Calculated properties

## CaBe2N2 (space group P-3m1)
PBEsol results
C13: 78.66 GPa
C33: 425.3 GPa
C44: 155.6 GPa
νH: 0.158
longitudinal acoustic velocity (polycrystalline average): 10.65 km/s
shear sound speed (polycrystalline): 6.790 km/s

## ordered InSe0.5S0.5 (space group R3m)
PBE+D3(BJ) results
C13: 13.27 GPa
C33: 35.29 GPa
C44: 10.88 GPa

## α-Co
PBE results
C13: 116.1 GPa
C33: 406.3 GPa
C44: 97.87 GPa
largest single-site spin moment (m_max): 1.635 Bohr magnetons
experimental value: C13 = 101.9 GPa (hcp, single crystal, 73 K), C33 = 358.1 GPa (hcp, single crystal, 298 K, adiabatic), C44 = 76 GPa (hexagonal, 298 K), ordered moment = 1.71 μB (powder, for Co)

## Al3As2Sb (space group P3m1)
PBE results
C13: 28.94 GPa
C33: 121.5 GPa
C44: 31.59 GPa
νH: 0.247
hardness (Vickers, empirical estimate): 5.401 GPa
longitudinal acoustic velocity (polycrystalline average): 5.304 km/s

## ScInAl2N4 (space group P3m1)
r²SCAN results
C13: 115.9 GPa
C33: 281.2 GPa
C44: 52.42 GPa
νH: 0.322
longitudinal acoustic velocity (polycrystalline average): 7.681 km/s
shear sound speed (polycrystalline): 3.937 km/s

## scheelite-type YAsO4 (space group I41/a)
PBEsol results
C13: 98.38 GPa
C33: 225.0 GPa
C44: 67.46 GPa
νH: 0.298
longitudinal acoustic velocity (polycrystalline average): 6.828 km/s
shear sound speed (polycrystalline): 3.665 km/s

## Pb3CdSSe3 (space group R3m)
PBE results
C13: 38.32 GPa
C33: 76.41 GPa
C44: 25.98 GPa
νH: 0.315
longitudinal acoustic velocity (polycrystalline average): 3.292 km/s
shear sound speed (polycrystalline): 1.710 km/s

## Hg3SeTe2 (space group P3m1), on the lattice of Cd3SeTe2
PBE results
remark: doubtful
C13: 27.44 GPa
C33: 66.79 GPa
C44: 11.09 GPa

## ScYN2 (space group P3m1)
PBEsol results
C13: 97.04 GPa
C33: 201.5 GPa
C44: 104.9 GPa
νH: 0.339
longitudinal acoustic velocity (polycrystalline average): 6.865 km/s
shear sound speed (polycrystalline): 3.385 km/s

## HfZrS3Se (space group P3m1)
PBE+D3(BJ) results
C13: 9.03 GPa
C33: 45.33 GPa
C44: 12.84 GPa

## SnPtS4 (space group P-3m1)
LDA results
C13: 36.94 GPa
C33: 44.14 GPa
C44: 24.60 GPa
νH: 0.258

## PbNaO2 (space group P4/mmm)
PBEsol results
C13: 42.41 GPa
C33: 310.5 GPa
C44: 49.71 GPa
νH: 0.270
longitudinal acoustic velocity (polycrystalline average): 4.741 km/s
shear sound speed (polycrystalline): 2.660 km/s

## hcp Ru (space group P63/mmc)
PBEsol results
C13: 191.9 GPa
C33: 721.0 GPa
C44: 209.6 GPa
directionally averaged bare plasma frequency: 8.913 eV
intraband plasma energy for polarisation parallel to the basal plane: 8.525 eV
unscreened plasma frequency along c: 9.643 eV
experimental value: C13 = 168.2 GPa (hcp), C33 = 624 GPa (hexagonal, single crystal, 298 K), C44 = 182.2 GPa (single crystal, 295 K, picosecond acoustics)

## In2AlPAs2 (space group I-4m2)
PBE results
C13: 43.80 GPa
C33: 85.86 GPa
C44: 41.27 GPa
νH: 0.269
hardness (Vickers, empirical estimate): 4.791 GPa
longitudinal acoustic velocity (polycrystalline average): 4.676 km/s

## WP (space group P-6m2)
PBEsol results
C13: 187.0 GPa
C33: 549.0 GPa
C44: 190.7 GPa
νH: 0.254
longitudinal acoustic velocity (polycrystalline average): 6.085 km/s
shear sound speed (polycrystalline): 3.493 km/s

## W2BSi (space group P-6m2)
PBEsol results
C13: 199.7 GPa
C33: 496.5 GPa
C44: 204.8 GPa
νH: 0.352

## RuNiAl2 (space group P4/mmm)
PBEsol results
C13: 126.9 GPa
C33: 331.8 GPa
C44: 120.5 GPa

## TiSi3C4 (space group P3m1)
GFN1-xTB (tight binding) results
C13: 100.3 GPa
C33: 326.7 GPa
C44: 60.34 GPa

## CsLi6BiO6 (space group R-3m)
PBE results
C13: 31.66 GPa
C33: 172.0 GPa
C44: 47.71 GPa
νH: 0.232
longitudinal acoustic velocity (polycrystalline average): 5.458 km/s
shear sound speed (polycrystalline): 3.223 km/s

## Ru2PtNi (space group P4/mmm)
RPBE results
C13: 201.7 GPa
C33: 346.4 GPa
C44: 166.2 GPa
νH: 0.295
longitudinal acoustic velocity (polycrystalline average): 5.527 km/s
shear sound speed (polycrystalline): 2.979 km/s

## ThFe4Al8 (space group I4/mmm)
PBEsol results
C13: 56.81 GPa
C33: 304.0 GPa
C44: 76.61 GPa
largest single-site spin moment (m_max): 1.382 Bohr magnetons
νH: 0.221
longitudinal acoustic velocity (polycrystalline average): 6.667 km/s
experimental value: ordered moment = 1 μB (powder, for Fe, 1.5 K, neutron diffraction)

## CdZnSn2O6 (space group R3)
LDA results
C13: 105.8 GPa
C33: 193.8 GPa
C44: 32.11 GPa
νH: 0.362
longitudinal acoustic velocity (polycrystalline average): 5.672 km/s
shear sound speed (polycrystalline): 2.638 km/s

## Ba2TiPbO6 (space group P4/mmm)
PBEsol results
C13: 85.42 GPa
C33: 261.1 GPa
C44: 83.78 GPa
νH: 0.252
longitudinal acoustic velocity (polycrystalline average): 5.968 km/s
shear sound speed (polycrystalline): 3.437 km/s

## HgZnS2 (space group P63mc)
PBEsol results
C13: 48.74 GPa
C33: 123.7 GPa
C44: 20.77 GPa
νH: 0.347
longitudinal acoustic velocity (polycrystalline average): 3.966 km/s
shear sound speed (polycrystalline): 1.917 km/s